Simulation summary

SG4 predicts that Sr2AgGa in P4/mmm has a volume per atom of 28.5 A^3/atom. DFT-HSE06 predicts that tetragonal La$_2$Zn$_2$AsSbO$_2$ in P4mm, tetragonal (biaxial ε$_∥$ = +2.4%, (001) plane) has a volume per atom of 20.8 A^3/atom. PET-OMat-S (machine-learned potential) predicts that tetragonal Ca$_4$CdAs in P4/mmm, tetragonal has a volume per atom of 33.1 A^3/atom. MS0 predicts that rhombohedral MgGeO$_3$ in R32, rhombohedral has a volume per atom of 9.6 A^3/atom. In the lab, MgGeO3 (C2/c) shows a volume of 10.88 Å³/atom (293 K, diffraction).